Calculated properties

| Compound | Space group | System | measured | Method | Calculated band gap [eV] |
|---|---|---|---|---|---|
| Sr3CaSe4 | Cmmm | - | - | DFT (PBEsol) | 1.98 |
| tetragonal InTe$_2$Tl | - | at 4.5 GPa | InTe2Tl (I4/mcm) at ambient pressure: band gap 0.86 eV (indirect) | DFT (LDA) | 0.00 |
| CaMg$_2$Sb$_2$ | P$\bar{3}$m1 | at 4 GPa | - | GW (G₀W₀@PBE) | 1.29 |
| 1T-HfSe2 | P-3m1 | - | band gap 1.1 eV | TPSSh | 1.04 |
| GaIn$_3$S$_2$Te$_2$ | Cm | - | - | GW (G₀W₀@HSE06) | 1.60 |
| F$_6$SrZn$_2$ | P$\bar{3}$1m | - | - | GW (G₀W₀@r2SCAN) | 8.76 |
| GaSiV$_4$ | P4/mmm | - | - | DFT (PBEsol) | 0.00 |
| As$_2$Si$_2$TaV | P4mm | - | - | hybrid DFT (HSE06) | 0.00 |
| MgZn2O3 | P31m | - | MgZn2O3 (alloy, P63mc): band gap 3.99 eV (film, optical transmission) | DFT (LDA) | 1.48 |
| Si | P2$_1$/m | at 6 GPa | Si (cubic, Fd-3m) at ambient pressure: band gap 1.12 eV (298 K) | rSCAN | 0.33 |
| HgK$_2$Se | Fm$\bar{3}$m | - | - | DFT (PBEsol) | 1.77 |
| AcGaO$_4$Sr | I4mm | - | - | DFT (LDA) | 3.30 |
| N$_3$TaZn$_2$ | Cmc2$_1$ | - | N3TaZn2 (alloy, P63mc): band gap 2.4 eV (film, UV-Vis absorption) | MN12-SX | 3.57 |
| Al$_2$As$_2$GaInSb$_2$ | Pm | - | - | LMBJ | 0.71 |
| BiLa$_4$Sb$_3$Y$_4$ | I4mm | - | - | DFT (PBEsol) | 0.00 |
| IrPtW$_2$ | Cmmm | - | - | HISS | 0.00 |
| AlNSc$_2$Zr | P4/mmm | - | - | LDA+SOC | 0.00 |
| CoPTa$_4$ | I422 | - | - | HISS | 0.00 |
| GeSSeSn | R3m | +4.5% biaxial strain in the (0001) plane, other dimensions held | - | hybrid DFT (HSE06) | 0.93 |
| Hf$_3$InIr$_6$Mg$_2$ | Immm | - | - | hybrid DFT (HSE06) | 0.00 |
| MgP$_4$Si$_2$Zn | I$\bar{4}$ | - | - | LDA (VWN) | 1.22 |
| Mg6CdO7 | Immm | - | - | TASK | 4.18 |
| Ca$_6$S$_5$Te | C2/m | - | - | evGW@r2SCAN | 4.25 |
| AuCo$_4$Ni | P4/mmm | - | - | PBEsol+SOC | 0.00 |